wurtzite gallium antimonide, biaxially strained by +1% in the (10-10) plane
functional: PET-OMat-S (machine-learned potential)
E(ε) − E(0): 1.668 meV atom⁻¹
average in-plane normal stress (+ tensile, − compressive): 0.884 GPa

Sn3P4 in No. 176
functional: PBE
V/N: 31.0 Å³/atom

Na16TbNi12 in No. 217
functional: PBE
V/N: 19.2 Å³/atom

Ga2BP3 in No. 44, biaxially strained by -1.5% in the (001) plane
functional: PBEsol
longest Ga–neighbour distance in the first coordination sphere: 2.338 Å
strain perpendicular to the (001) plane: 1.102 %

TaNbAsP in No. 8, +1.2% [010] uniaxial strain
functional: r2SCAN
V/N: 16.7 Å³/atom

Rb2KAsF6 in Fm-3m
functional: PBEsol
mh* (harmonic average over directions): 1.929 m_e

ilmenite-type silver antimonate
functional: PBE
V/N: 14.5 Å³/atom
measured: AgSbO3 (Fd-3m): volume = 13.44 Å³/atom (298 K, diffraction)

CdSn3S2Se2 in No. 166, biaxially strained by +0.5% in the (0001) plane
functional: LDA
E(ε) − E(0): 0.132 meV atom⁻¹
average in-plane normal stress (+ tensile, − compressive): 0.439 GPa

Fe2AlB2 in Cmmm, -1% biaxial strain in the (100) plane
functional: PBE
V/N: 9.0 Å³/atom
measured: unstrained Fe2AlB2 (Cmmm): volume = 9.28 Å³/atom (diffraction)

Sr2HfTiO6 in No. 38
functional: SevenNet-0 (machine-learned potential)
frequency of the lowest Γ-point optical mode (negative values denote imaginary frequencies): 69.02 1/cm

RhCo2Pt3 in P4/mmm, -0.5% uniaxial strain along [100]
functional: PBE
density of electronic states g(E) within roughly 0.2 eV on either side of the Fermi level: 1.327 states/eV per atom
spin polarization near EF: -17.50 %
largest atomic spin magnetic moment: 1.973 Bohr magnetons
E(ε) − E(0): 0.310 meV atom⁻¹
stress along the uniaxial loading direction (positive for tension): -1.682 GPa

CsFe2SiAs in No. 107, biaxially strained by +0.5% in the (001) plane
functional: PBEsol
strain perpendicular to the (001) plane: -0.569 %